Calculated properties

With r2SCAN meta-GGA, we obtain for a zinc-on-palladium substitution in cubic La$_{3}$Pd$_{3}$As$_{4}$ (I-43d, cubic) (dopant: Zn, 8.33%) an a-axis length of 9.642 Å, an average nearest-neighbor distance at the 8-coordinate dopant site of 2.804 Å and a relative change in volume per atom of 0.092 %.
With PBE0@PBE, we obtain for α-quartz GeO$_{2}$ a calculated direct band gap of 5.902 eV. When it is measured, the band gap is 6.6 eV (hexagonal, quartz type).
Calculations on a (110) slab of ZrSiO$_{4}$ (approximately 9 Å thick) with HSE06@PBE yield an IP of 9.11 eV.
Calculations on a nanosheet of rhombohedral GeCrTe$_{3}$ (R-3, rhombohedral) (2-layer) with HSE06 hybrid DFT yield a maximum atom-resolved spin moment of 3.401 μ_B.
Calculations on a (001)-oriented cubic Mg surface (Fm-3m, cubic) (20.3 Å thick film) with DFT (PBE) yield a WF of 3.65 eV. Experiment gives Mg (hcp, P63/mmc) a work function of 3.66 eV.
Calculations on rhombohedral Ba$_{2}$ScTaS$_{6}$ (R-3, rhombohedral) with DFT (PBE) yield a ΔH$_{f}$ of -1.71 eV/atom.
Calculations on a (010)-oriented monoclinic KAgO$_{2}$ surface (P2$_{1}$/c, monoclinic) (5.6 Å thick film) with HSE06@PBE (remark: doubtful: the step to a band edge, which was taken from another method's bands, may not hold here) yield a calculated bandgap energy of 1.29 eV.
With DFT (PBE), we obtain for a (0001)-oriented rhombohedral InGaO$_{3}$ surface (R-3, rhombohedral) (9.4 Å thick film) (remark: doubtful: it includes the strain energy of another functional's geometry) a specific surface energy of 1.11 J m-2.
With SCAN, we obtain for the Cl2 Cs1 Na1 (11-20) surface (R-3m) (4.4 Å thick film) an IP of 6.23 eV.
Calculations on trigonal Nb$_{2}$Mo$_{3}$W (P3m1, trigonal) with DFT (PBE) yield a density ρ of 11.04 g/cm³, an avg. NN distance r$_{NN}$ of 2.767 Å, an a-axis length of 4.525 Å, a unit-cell edge length c of 5.577 Å, a Mo–neighbour distance averaged over the 8 closest atoms of 2.775 Å and a W–neighbour distance averaged over the 8 closest atoms of 2.776 Å.
Calculations on a (10-10)-oriented hexagonal CdTe surface (8.1 Å thick film) with revPBE yield an electron affinity χ of 3.74 eV. Experimentally, CdTe (zinc blende, F-43m) has an electron affinity of 4.3 eV.
With PBEsol+D3(BJ), we obtain for cubic Na$_{4}$BrCl$_{3}$ (Pm-3m, cubic) a Hill-averaged shear modulus G$_{H}$ of 16.53 GPa, a VRH Young's modulus of 41.54 GPa, an energy relative to the composition-weighted average of NaCl and NaBr in their Fm-3m forms of 10.04 meV per atom, a Poisson's ratio (Voigt–Reuss–Hill average) of 0.256, a speed of sound (longitudinal, polycrystalline) of 4.375 km s⁻¹ and a speed of sound (shear waves, polycrystal) of 2.505 km s⁻¹.
With DFT (PBE), we obtain for the (100) surface of CoPdGe2 (Pmn21) (6.8 Å film) a WF of 4.43 eV.
Calculations on a magnesium-on-aluminum substitution (site 2 of 2) in monoclinic Ga$_{2}$AlN$_{3}$ (Cm, monoclinic) (dopant: Mg, 16.7%) with revPBE yield a calculated largest eigenvalue gap in the neighborhood of the Fermi level of 2.644 eV and a calculated HOMO-LUMO gap of 0.000 eV. When Ga2AlN3 (alloy, P63mc) is measured, the band gap is 4.09 eV (film, photoluminescence peak).
With DFT (PBEsol), we obtain for a (11-20)-oriented CuPt-ordered GaAlAs$_{2}$ surface (6.0 Å thick film) an IP of 5.21 eV.
With DFT-LDA, we obtain for the neutral sulfur vacancy in a sheet of ZrS$_{2}$ (-0.75% in-plane biaxial strain, 36-atom supercell, S-rich conditions) (remark: doubtful: it includes the strain energy of another functional's geometry) an E$_{f}$ of 2.98 eV.